| Formula | Space group | Theory | Poisson's ratio (Hill) | Vickers hardness H_V from an empirical formula [GPa] | Polycrystalline longitudinal sound velocity [km s⁻¹] | Transverse sound velocity v_t of the polycrystalline aggregate [km s⁻¹] | Θ_D (elastic) [K] | measured |
|---|---|---|---|---|---|---|---|---|
| zinc-blende BP | F-43m | AM05 | 0.126 | 23.80 | 11.16 | 7.299 | 1048 | Poisson's ratio = 0.19, Vickers hardness = 28 GPa (polycrystal, load 10 N, Vickers microhardness), Debye temperature = 985 K |